First-principles data

rSCAN predicts that NiCoW2 [P4/mmm] (remark: not the ground state; doubtful) has a volume of 13.3 Å³/atom.
r2SCAN+D3(BJ) predicts that AlB3N3As [P3m1] (P = 2 GPa) has a volume of 10.6 Å³/atom.
MACE-MPA-0 (machine-learned potential) gives InRh4Fe3 [Pmmm] a volume of 14.6 Å³/atom.
PBEsol gives Sn [Fm-3m] (remark: doubtful) a volume of 26.6 Å³/atom. When Sn (I41/amd) is measured, the volume is 27.05 Å³/atom (diffraction).